Computed values

compound  space group  system  functional  remark  result  experiment
Mg3Zn5S8  Pm  +2% biaxial strain in the (100) plane  DFT-r2SCAN  -  CBM effective mass 0.22 mₑ  -
TaWO<sub>4</sub>  P-6m2  -  DFT-r2SCAN  doubtful: it includes the strain energy of another functional's geometry  formation energy from the elements -2.23 eV atom⁻¹  -
Ag2MnN2  P-3m1  -  DFT-PBEsol  -  theoretical density 8.605 g/cm3; ⟨d<sub>NN</sub>⟩ 2.164 Å; unit-cell edge length a 2.876 Å; c lattice constant 8.047 Å; mean distance between the silver site and the 3 closest atoms 2.485 Å  -
GaIn<sub>4</sub>Sb<sub>5</sub>  R3m  -  DFT-PBE  -  unit-cell edge length a 4.637 Å; c lattice constant 56.76 Å; theoretical density 5.362 g/cm3; ⟨d<sub>NN</sub>⟩ 2.817 Å  -
stannite-type copper zinc tin sulfide  -  +0.8% equibiaxial strain in (100)  MACE-MPA-0 (machine-learned potential)  -  volume per atom 20.5 Å³ per atom  unstrained Cu2ZnSnS4 (I-4): volume 20.02 Å³/atom (293 K, diffraction)
PZT 50/50  Fm-3m  -  vdW-DF  -  CBM effective mass 0.81 mₑ  -
Al<sub>3</sub>PtPd<sub>3</sub>Ge  R3  +1.6% equibiaxial strain in (0001)  DFT-r2SCAN  -  DOS within ~0.2 eV of E<sub>F</sub> 0.225 states/eV per atom  -
PdLiSi<sub>2</sub>  Cmcm  -  WC  -  DOS within ~0.2 eV of E<sub>F</sub> 0.415 states/eV per atom  -
tin(II) telluride  Pnma  -  rVV10  -  G<sub>H</sub> 11.24 GPa; isotropic Young's modulus in the Voigt–Reuss–Hill (VRH) scheme 29.14 GPa; Poisson's ratio (Voigt–Reuss–Hill average) 0.296  SnTe (Fm-3m): shear modulus 20.8 GPa (isotropic average of measured elastic constants), Young's modulus 51.2 GPa (ultrasonic pulse echo), Poisson's ratio 0.267 (isotropic average of measured elastic constants)
Pb<sub>8</sub>LaCa<sub>3</sub>  P-4m2  -  PET-OMat-S (machine-learned potential)  -  volume per atom 34.7 Å³ per atom  -
GaCe<sub>3</sub>  Pm-3m  pressure: 2 GPa  DFT (LDA)  -  computed electronic band gap 0.00 eV  -
PbTiBa<sub>2</sub>O<sub>6</sub>  P4/mmm  -  DFT-PBE  -  unit-cell edge length a 4.195 Å; c lattice constant 8.344 Å; theoretical density 7.077 g/cm3; ⟨d<sub>NN</sub>⟩ 2.204 Å; shortest Pb–neighbor distance in the first coordination shell 2.097 Å; maximum first-shell bond length around lead 2.240 Å  -